PET-MAD-S 1.6 (machine-learned potential) predicts that Zn2Pd6B (space group Fm-3m) has a longitudinal wave velocity of the polycrystalline aggregate of 4.698 km/s, a transverse elastic wave velocity in the polycrystal of 2.375 km/s and a ΘD (elastic) of 328.4 K.
DFT (PBEsol) predicts that MnFeHfGe2 (space group I-4m2) has a longitudinal wave velocity of the polycrystalline aggregate of 5.066 km/s, a transverse elastic wave velocity in the polycrystal of 2.545 km/s and a ΘD (elastic) of 347.9 K.
SevenNet-0 (machine-learned potential) gives Li3CdIr4Rh4Al4 (space group P-43m) a longitudinal wave velocity of the polycrystalline aggregate of 5.001 km/s, a transverse elastic wave velocity in the polycrystal of 2.317 km/s and a ΘD (elastic) of 324.6 K.
PET-MAD-S 1.6 (machine-learned potential) gives YGa12 (space group Fm-3m) a longitudinal wave velocity of the polycrystalline aggregate of 4.459 km/s, a transverse elastic wave velocity in the polycrystal of 2.624 km/s and a ΘD (elastic) of 308.1 K.
PET-OMat-S (machine-learned potential) gives NbFe3Te4 (space group P-43m) a longitudinal wave velocity of the polycrystalline aggregate of 2.417 km/s, a transverse elastic wave velocity in the polycrystal of 1.209 km/s and a ΘD (elastic) of 135.7 K.
DFT (r2SCAN) gives SrScAgTe3 (space group Cmcm) a longitudinal wave velocity of the polycrystalline aggregate of 3.285 km/s, a transverse elastic wave velocity in the polycrystal of 1.670 km/s and a ΘD (elastic) of 180.3 K.
MACE-MPA-0 (machine-learned potential) gives Ag7Cu (space group Fm-3m) a longitudinal wave velocity of the polycrystalline aggregate of 3.557 km/s, a transverse elastic wave velocity in the polycrystal of 1.688 km/s and a ΘD (elastic) of 218.3 K.
GFN1-xTB (tight binding) predicts that Pd has a longitudinal wave velocity of the polycrystalline aggregate of 3.791 km/s, a transverse elastic wave velocity in the polycrystal of 0.857 km/s and a ΘD (elastic) of 116.1 K. Experimentally, Pd (Fm-3m) has a longitudinal speed of sound of 4.68 km/s (polycrystal), a transverse speed of sound of 1900 m/s (fcc) and a Debye temperature of 283 K (calorimetric, low-temperature specific heat).
DFT (r2SCAN) gives Fe7Ni (space group I4/mmm) a longitudinal wave velocity of the polycrystalline aggregate of 6.115 km/s, a transverse elastic wave velocity in the polycrystal of 3.256 km/s and a ΘD (elastic) of 478.0 K.
PET-MAD-S 1.6 (machine-learned potential) gives Rb2LiGaF6 (space group Fm-3m) (fixed K2LiGaF6 cell) a longitudinal wave velocity of the polycrystalline aggregate of 5.059 km/s, a transverse elastic wave velocity in the polycrystal of 2.692 km/s and a ΘD (elastic) of 386.3 K.
DFT (LDA) predicts that CdO (space group Fm-3m) has a longitudinal wave velocity of the polycrystalline aggregate of 5.210 km/s, a transverse elastic wave velocity in the polycrystal of 2.445 km/s and a ΘD (elastic) of 353.9 K. In the lab, CdO (Fm-3m) shows a Debye temperature of 415 K (cubic).
PET-OMat-S (machine-learned potential) gives Zr6CuZn (space group Pm-3) a longitudinal wave velocity of the polycrystalline aggregate of 4.693 km/s, a transverse elastic wave velocity in the polycrystal of 2.501 km/s and a ΘD (elastic) of 303.9 K.
MACE-MPA-0 (machine-learned potential) gives TaPt2 (space group Fd-3m) (fixed TaCo2 cell) a longitudinal wave velocity of the polycrystalline aggregate of 6.946 km/s, a transverse elastic wave velocity in the polycrystal of 3.325 km/s and a ΘD (elastic) of 476.6 K.
PET-OMat-S (machine-learned potential) predicts that MgMn3Te4 (space group P-43m) (remark: not the ground state) has a longitudinal wave velocity of the polycrystalline aggregate of 3.494 km/s, a transverse elastic wave velocity in the polycrystal of 1.619 km/s and a ΘD (elastic) of 169.3 K.
GFN1-xTB (tight binding) predicts that TaRu7 (space group Fm-3m) has a longitudinal wave velocity of the polycrystalline aggregate of 5.916 km/s, a transverse elastic wave velocity in the polycrystal of 3.509 km/s and a ΘD (elastic) of 479.2 K.
MACE-MPA-0 (machine-learned potential) predicts that V2CrFe (space group Fm-3m) has a longitudinal wave velocity of the polycrystalline aggregate of 7.199 km/s, a transverse elastic wave velocity in the polycrystal of 3.739 km/s and a ΘD (elastic) of 542.6 K.
PET-OMat-S (machine-learned potential) predicts that Cs2KCoC6N6 (space group Fm-3m) has a longitudinal wave velocity of the polycrystalline aggregate of 3.491 km/s, a transverse elastic wave velocity in the polycrystal of 1.746 km/s and a ΘD (elastic) of 201.0 K.
rigid-ion Morse (force field) gives Mg6GeO8 (space group Fm-3m) a longitudinal wave velocity of the polycrystalline aggregate of 8.327 km/s, a transverse elastic wave velocity in the polycrystal of 4.774 km/s and a ΘD (elastic) of 729.2 K.
GFN1-xTB (tight binding) predicts that AgCu7 (space group Fm-3m) has a longitudinal wave velocity of the polycrystalline aggregate of 3.780 km/s, a transverse elastic wave velocity in the polycrystal of 1.696 km/s and a ΘD (elastic) of 233.3 K.
PET-OMat-S (machine-learned potential) predicts that TaFe2 (space group Fd-3m) has a longitudinal wave velocity of the polycrystalline aggregate of 4.182 km/s, a transverse elastic wave velocity in the polycrystal of 2.392 km/s and a ΘD (elastic) of 335.9 K.
GFN1-xTB (tight binding) predicts that Nb has a longitudinal wave velocity of the polycrystalline aggregate of 4.265 km/s, a transverse elastic wave velocity in the polycrystal of 2.109 km/s and a ΘD (elastic) of 263.7 K. Experimentally, it has a longitudinal speed of sound of 4.92 km/s (polycrystal, 293 K), a transverse speed of sound of 2090 m/s and a Debye temperature of 277 K (from elastic constants, T to 0 K).
DFT (PBEsol) gives epsilon-FeSi (space group P213) a longitudinal wave velocity of the polycrystalline aggregate of 8.213 km/s, a transverse elastic wave velocity in the polycrystal of 4.787 km/s and a ΘD (elastic) of 717.6 K. Experiment gives FeSi (P213) a Debye temperature of 690 K (from elastic constants, ultrasonic elastic constants).
MACE-MPA-0 (machine-learned potential) gives BaPdZn3 (space group Pm-3m) a longitudinal wave velocity of the polycrystalline aggregate of 3.652 km/s, a transverse elastic wave velocity in the polycrystal of 1.944 km/s and a ΘD (elastic) of 222.3 K.
DFT (r2SCAN) gives Mn5Co6Ge (space group Immm) a longitudinal wave velocity of the polycrystalline aggregate of 6.606 km/s, a transverse elastic wave velocity in the polycrystal of 3.792 km/s and a ΘD (elastic) of 556.0 K.
PET-OMAD-S (machine-learned potential) gives LiHfRhGe (space group F-43m) a longitudinal wave velocity of the polycrystalline aggregate of 4.628 km/s, a transverse elastic wave velocity in the polycrystal of 2.343 km/s and a ΘD (elastic) of 319.4 K.
PET-OMat-S (machine-learned potential) gives Fe2CoSn (space group F-43m) a longitudinal wave velocity of the polycrystalline aggregate of 5.067 km/s, a transverse elastic wave velocity in the polycrystal of 2.722 km/s and a ΘD (elastic) of 381.9 K.
DFT (PBEsol) predicts that NbS (space group I41md) has a longitudinal wave velocity of the polycrystalline aggregate of 7.049 km/s, a transverse elastic wave velocity in the polycrystal of 3.917 km/s and a ΘD (elastic) of 525.1 K.
DFT (PBEsol) predicts that Fe3PdPtNi7 (space group Pmmm) has a longitudinal wave velocity of the polycrystalline aggregate of 5.842 km/s, a transverse elastic wave velocity in the polycrystal of 3.127 km/s and a ΘD (elastic) of 460.7 K.
MACE-MPA-0 (machine-learned potential) predicts that Cr4NiGaS8 (space group F-43m) has a longitudinal wave velocity of the polycrystalline aggregate of 5.444 km/s, a transverse elastic wave velocity in the polycrystal of 2.996 km/s and a ΘD (elastic) of 383.0 K.
MACE-MPA-0 (machine-learned potential) gives Zr6GeSb (space group Pm-3) a longitudinal wave velocity of the polycrystalline aggregate of 4.934 km/s, a transverse elastic wave velocity in the polycrystal of 2.700 km/s and a ΘD (elastic) of 326.0 K.
DFT (PBEsol) predicts that Ti6Ga2O (space group Fm-3m) has a longitudinal wave velocity of the polycrystalline aggregate of 6.286 km/s, a transverse elastic wave velocity in the polycrystal of 3.162 km/s and a ΘD (elastic) of 434.2 K.
SevenNet-0 (machine-learned potential) predicts that MgZrRhIn (space group F-43m) has a longitudinal wave velocity of the polycrystalline aggregate of 4.393 km/s, a transverse elastic wave velocity in the polycrystal of 1.402 km/s and a ΘD (elastic) of 179.5 K.